First-principles data

Within r²SCAN, Cr₃Pd (Pm3̄n) is found to have a formation energy of 0.5 eV/atom.
VNi₆Si (P4/mmm) was studied in MACE-MPA-0 (machine-learned potential), where its elastic constant C44 equals 132.4 GPa, its Poisson's ratio (Hill average) equals 0.288, its longitudinal speed of sound in a polycrystal equals 6.639 km/s, its transverse speed of sound in a polycrystal equals 3.624 km/s and its elastic Debye temperature equals 541.1 K.
Within PBEsol, InAlS₂ (R3̄m) is found to have a bulk modulus of 63 GPa.
PdWS₂Se₂ (C2/m) was studied in PET-OMat-S (machine-learned potential) (remark: doubtful: it includes the strain energy of another functional's geometry), where its formation energy equals -0.3 eV/atom.
cesium manganese bromide (P6₃/mmc) was studied in PBEsol (remark: not the ground state), where its volume equals 32 Å³/atom. When it is measured, the volume is 32.76 Å³/atom (diffraction).
Ge2SeTe (Cm) was studied in mBJ (remark: doubtful), where its hole mass (harmonic mean over directions) equals 0.217 m_e.
Within r²SCAN, LaBiO₃ (C2/m) (remark: doubtful: two programs disagree under PBEsol) is found to have an electron effective mass of 1.54 m_e.
magnesium aluminate spinel (Fd3̄m) ((110) biaxial strain, ε = -1%) was studied in SCAN, where its electron effective mass equals 0.39 m_e.